Simulation summary

At the r2SCAN+rVV10 level, Ba₂ZnSb₂ (barium zinc antimonide) in No. 72 shows a volume per atom of 35.5 Å³ per atom. Measurements on it find a volume of 35.37 Å³/atom (200 K, diffraction).

At the r²SCAN level, CeMgCu₂ intermetallic in No. 194 shows a volume per atom of 19.7 Å³ per atom.

According to r²SCAN, La₂Ga₂Si (lanthanum gallium silicide) in No. 12 has a volume per atom of 24.9 Å³ per atom.

According to r²SCAN, SrPdCuZn₂ intermetallic in No. 44 has a volume per atom of 19.3 Å³ per atom.